Computed values

| crystal | space group | case | theory | remark | result | lab value |
|---|---|---|---|---|---|---|
| LiAlSi7As2 | P3m1 | - | r2SCAN | - | volume 20.9 Å³/atom | - |
| K5Na2LiSi8 | P212121 | - | r2SCAN | - | lattice thermal conductivity along a at 300 K by the Boltzmann equation in r2SCAN 0.54 W/(m K); lattice thermal conductivity along b at 300 K by the Boltzmann equation in r2SCAN 0.48 W/(m K); lattice thermal conductivity along c at 300 K by the Boltzmann equation in r2SCAN 0.47 W/(m K); free path beyond which half of the heat is carried at 300 K by the Boltzmann equation in r2SCAN 12.9 nm; mean lattice thermal conductivity with one isotope of each element at 300 K by the Boltzmann equation in r2SCAN 0.50 W/(m K); share of the heat-carrying phonons' scattering that is by four-phonon collisions at 300 K by the Boltzmann equation in r2SCAN 10.0 % | - |
| Ag2BeGeTe4 | I-4 | - | HSE06+D3 | - | calculated least direct gap 1.37 eV; density 6.18 g/cm³; energy above competing phases 19 meV/atom | - |
| awaruite (FeNi3) | - | - | r2SCAN | - | largest atomic moment 3.19 μB; magnetisation 1.43 T; size of the spin polarisation at Fermi level 58 %; lead of parallel spins over the best other order 101 meV per magnetic atom | ordered moment 2.97 μB (Cu3Au type, for Fe, ordered, neutron diffraction), saturation magnetisation 1.265 T (300 K) |
| chalcopyrite copper indium sulfide | - | (101) surface | r2SCAN | - | surface energy 0.53 J/m2 | - |
| Y2NBrF | P-3m1 | - | r2SCAN+D4 | - | formation energy -2.56 eV/atom | - |
| SiSeS | Pmmn | (001) surface | r2SCAN+rVV10 | - | surface energy 0.14 J/m2 | - |
| Dy2Ni3P3O | P4/nmm | gap: HSE06, wavelength: 193, period: 100, width: 30, height: 150 | an index that was given by hand | with an index that was given by hand | wire-grid extinction ratio at 193 nm 50.7 dB; wire-grid transmittance at 193 nm 28 %; film's refractive index n at 193 nm 2.24; film's extinction coefficient k at 193 nm 1.15 | - |
| CsAuZn2 | R3m | - | the RPA on the volume (on r2SCAN's orbitals) | - | volume by the RPA 28.83 Å³ per atom | - |
| antifluorite diiridium phosphide | - | - | r2SCAN | - | volume 14.2 Å³/atom | volume 14.19 Å³/atom (diffraction) |
| MgNi | Fd-3m | - | r2SCAN | - | shear modulus 55 GPa; Young's modulus 134 GPa | - |
| silver aluminum selenide | P212121 | temperature: 300 | Boltzmann equation in r2SCAN+rVV10 | - | mean lattice thermal conductivity at 300 K by the Boltzmann equation in r2SCAN 0.37 W/(m K); mean width of the phonons, as a share of their frequency, in r2SCAN with dispersion forces at 300 K 5.8 %; share of the lattice thermal conductivity that is tunnelling between modes in r2SCAN with dispersion forces at 300 K 59 % | - |